| Crystal | Symmetry | System | Functional | Remark | Volume per atom [Å3/atom] | experimental value |
|---|---|---|---|---|---|---|
| CuAgB2S4 | I-4 | - | r2SCAN | - | 15.1 | - |
| InAl4As4Sb | R3m | - | PET-MAD-S 1.6+D3(BJ) (machine-learned potential) | - | 24.9 | - |
| LuAlO3 (LuAP) | R3c | - | PBEsol | - | 10.0 | - |
| ordered K0.5Na0.5LiSe | P4mm | - | HSE06 | - | 22.5 | - |
| BaMgSe2 | Pmmn | - | r2SCAN+SOC | - | 28.9 | - |
| ordered Ba0.5Ca0.5AuAg | P-3m1 | at 8 GPa | LDA | - | 21.3 | - |
| C2GaNb4Zn | P-6m2 | - | N12 | - | 14.2 | - |
| Al2ZnZr2 | I4/mmm | - | PBEsol | - | 17.8 | - |
| CoB (cobalt monoboride) | Cmcm | - | vdW-DF-cx | - | 7.7 | CoB (Pnma): volume 7.86 Å³/atom (diffraction) |
| C2CuN2S2 | P21/c | - | HSE06+D3(BJ) | - | 17.4 | C2CuN2S2 (P-1): volume 17.25 Å³/atom (300 K, diffraction) |
| Hf2OTi2 | P4/mmm | - | PBEsol | - | 15.6 | - |
| BrI2K3 | P-3m1 | - | r2SCAN | - | 41.6 | - |
| AsCl2Br | P1 | - | HSE06+D3(BJ) | - | 31.5 | - |
| SSb2SeTe | P21/m | - | vdW-DF2 | - | 33.6 | - |
| Pt3Ta | Fmmm | - | PBEsol | - | 15.4 | Pt3Ta (Pmmn): volume 15.39 Å³/atom (diffraction) |
| CdMnS2 | Pmm2 | - | PBEsol | not the ground state | 22.8 | - |
| CNb2Sb MAX phase | P63/mmc | - | AM05 | - | 15.4 | - |
| Ag5Al | P4/mmm | at 1.5 GPa | EAM (force field) | - | 16.7 | - |
| ordered Mg0.4Zn0.6O | R3m | - | r2SCAN | - | 11.8 | - |
| GaNbO4 (gallium niobate) | C2/m | +3% biaxial strain in the (010) plane | PET-MAD-S 1.6 (machine-learned potential) | - | 12.9 | unstrained GaNbO4 (C2): volume 12.59 Å³/atom (diffraction) |
| HfMgO6Y2 | R3 | - | SevenNet-0 (machine-learned potential) | - | 13.1 | - |
| AgScTe2 | P-421m | - | PBEsol | - | 25.4 | - |
| AuCuInZr | F-43m | - | LDA+SOC | - | 17.2 | - |
| AuBiKRb | Ama2 | - | SevenNet-0 (machine-learned potential) | - | 39.7 | - |
| AlCaGe2In | P3m1 | - | PBEsol | - | 22.8 | - |
| RhSr2 | Fm-3m | - | r2SCAN | - | 32.3 | - |
| CoKTe2 | R3m | - | ωB97X | - | 26.4 | - |
| BCSc6Sn2 | Fm-3m | - | LDA | - | 18.1 | - |
| MoSe8TiW2 | Pmm2 | - | rVV10 | - | 21.7 | - |
| A15 SnZr3 | - | - | PET-OMAD-S (machine-learned potential) | - | 21.5 | volume 22.31 Å³/atom (diffraction) |
| BaF4Ge | Amm2 | - | PET-MAD-S 1.6 (machine-learned potential) | - | 18.1 | - |
| alpha-tungsten diphosphide | - | - | r2SCAN | - | 14.7 | volume 14.60 Å³/atom (diffraction) |